Calculated properties

Calculations on a Zn dopant on an Au site in AlAu₂Hf (Fm-3m) (1 in 16) with vdW-DF2 yield an average DOS within approximately ±0.4 eV of the Fermi level of 0.385 states/eV per atom.

With r²SCAN+D3(BJ), we obtain for a Cd dopant on a Ga site (site 2 of 3) in ordered In₀.₆₂₅Ga₀.₃₇₅Se₀.₈₇₅S₀.₁₂₅ (P1) (1 in 6) (remark: doubtful: the moment doesn't fit the electron count, so bands are partly filled on this k-mesh) a total spin moment per cell of 0.556 μB and a max. atomic spin moment ms of 0.042 μB.

Calculations on a neutral Al monovacancy (next to 6 Al, 7 Cu and 1 Zr) in Al₅Cu₇Zr (C2) (26-atom cell, from the pure elements) with PBEsol yield an E_f of 2.31 eV.

With r²SCAN+SOC, we obtain for ordered ZrCuGe₀.₅Si₀.₅Sb (P-4m2) an average DOS within approximately ±0.4 eV of the Fermi level of 0.222 states/eV per atom.

Calculations on Cd substituting for Au in NbAu2 (P6/mmm) (1 in 18) with PET-OMat-S (machine-learned potential) yield a substitution energy E_sub of 0.53 eV.

With WC, we obtain for the (001) face of cadmium diarsenide (CdAs₂) (P4₁2₁2) (10.3 Å film) (remark: doubtful: it includes the strain energy of another functional's geometry) a surface energy per unit area of 0.32 J m-2.

Calculations on a (110)-oriented InCuAgMg surface (F-43m) (9.2 Å film) with PBEsol (remark: doubtful: the cells may differ in a second way, such as a distortion that only some of them made, so their differences needn't come from the stated change) yield a surface energy per unit area of 0.85 J m-2.

With PBEsol, we obtain for a Ge dopant on a vanadium site in scheelite-type yttrium vanadate (1 in 4) a total spin moment per cell of 1 μB and a max. atomic spin moment ms of 0.117 μB.

With HISS, we obtain for a (101)-oriented CoCaSb₂ surface (P4/nmm) (7.8 Å film) a calculated band gap of 0.00 eV.

With r2SCAN, we obtain for a neutral Nb antisite on the Co site (next to 6 Co, 2 Nb, 2 Ni and 2 Ta) in NiCo₅NbTa (P4/mmm) (32-atom cell) a spin polarization near the Fermi level of -27.53 % and a max. atomic spin moment ms of 1.122 μB.

With LDA, we obtain for MnTl₂Cl₆ (Fm-3m) a net magnetization of 0.33 μB/atom.

With MACE-MPA-0 (machine-learned potential), we obtain for Fe₆MgGe₄ (R-3m) (remark: without LO-TO splitting) a highest optical phonon frequency at Γ of 324 1/cm.

With PBEsol, we obtain for hafnium monoboride (HfB) (Cmcm) a volume of 12.7 Å³/atom.

With BEEF-vdW, we obtain for a (110)-oriented PdIr₄Sc₅ surface (P4/mmm) (8.9 Å film) (remark: doubtful: it includes the strain energy of another functional's geometry) a surface energy per unit area of 1.74 J m-2.

With r2SCAN, we obtain for GaIn₂Ti₉N₃ (P-3m1) an average DOS within approximately ±0.4 eV of the Fermi level of 1.076 states/eV per atom and a formation energy referenced to the Pm-3m phases of Ti₃InN and Ti₃GaN of 3.649 meV atom⁻¹.

Calculations on Ir substituting for Si in Fe3Si (Fm-3m) (1 in 8) with r²SCAN-L yield an average DOS within approximately ±0.4 eV of the Fermi level of 0.802 states/eV per atom, a spin polarization near the Fermi level of -24.75 %, a total spin moment per cell of 49.09 μB and a max. atomic spin moment ms of 2.524 μB.

With HSE06, we obtain for Ca substituting for Cu in chalcopyrite CuGaS2 (I-42d) (1 in 10) a calculated largest eigenvalue gap in the neighborhood of the Fermi level of 1.976 eV and a calculated electronic gap between occupied and empty levels of 0.000 eV. In the lab, undoped CuGaS2 (I-42d) shows a band gap of 2.5 eV (10 K, free-exciton photoluminescence).

Calculations on a neutral Sr monovacancy in InPd₂Sr (P6₃/mmc) (32-atom cell) with HSE12 yield an average DOS within approximately ±0.4 eV of the Fermi level of 0.349 states/eV per atom.

With OFR2, we obtain for a (101)-oriented ordered Ta₁.₅Nb₀.₅Mn surface (P4/mmm) (11.7 Å film) an average DOS within approximately ±0.2 eV of the Fermi level of 0.898 states/eV per atom.

With HSE06, we obtain for a (010)-oriented Zn₂NiSc₃ surface (Cmmm) (20.6 Å film) (remark: doubtful: it includes the strain energy of another functional's geometry) a surface energy per unit area of 1.45 J m-2.

With PBEsol, we obtain for CuCaP₂ (Cmcm) a bulk modulus B of 90 GPa.

Calculations on a (10-11)-oriented SnNi surface (P6/mmm) (5.2 Å film) with PBEsol yield a surface energy per unit area of 1.13 J m-2.

Calculations on a neutral Pd monovacancy in PdCo₃Ti₄ (R-3m) (32-atom cell) with PBEsol yield an average DOS within approximately ±0.4 eV of the Fermi level of 1.216 states/eV per atom, a spin polarization near the Fermi level of 4.89 % and a max. atomic spin moment ms of 0.907 μB.

With HISS, we obtain for a (001)-oriented ordered Si₀.₅Ge₀.₅ surface (P4₁22) (9.7 Å film, hydrogen-capped) a calculated band gap of 2.17 eV. When Si0.5Ge0.5 (alloy, amorphous) is measured, the optical gap is 1.43 eV (film, hydrogenated a-Si,Ge:H, about 50 at.% Ge, magnetron sputtered, Tauc plot).

With r2SCAN, we obtain for a (100)-oriented GaAgMg₂S₄ surface (I-42m) (11.4 Å film) an ionization potential of 6.49 eV.

Calculations on CuMgSb (Cmc2₁) with HSE06 yield an average DOS within approximately ±0.4 eV of the Fermi level of 0.084 states/eV per atom.

With PBEsol, we obtain for Co substituting for Ir in fcc Ir (Fm-3m) (12.5% Co) a spin polarization near the Fermi level of 8.77 %.

Calculations on a (010)-oriented TiSi2-type titanium digermanide surface (8.5 Å film) with LDA yield an average DOS within approximately ±0.2 eV of the Fermi level of 0.497 states/eV per atom.

With PBEsol, we obtain for a (101) film of Lu2BiO2 (about 7 Å thick (on the ordered crystal's own axes), with Sc for the outermost Lu) (remark: doubtful) an E_vac − EF of 3.14 eV.

Calculations on SnCoMg₂ (P6₃/mmc) with r2SCAN yield an E_form of -0.04 eV atom⁻¹.

Calculations on the (100) surface of SrAu2SnS4 (I222) (12.9 Å film) with HSE06 yield a calculated band gap of 2.42 eV.

With optB88-vdW, we obtain for a neutral Nb vacancy in TaNbO5 (C2) (28-atom cell) a calculated largest eigenvalue gap in the neighborhood of the Fermi level of 1.188 eV and a calculated electronic gap between occupied and empty levels of 1.188 eV.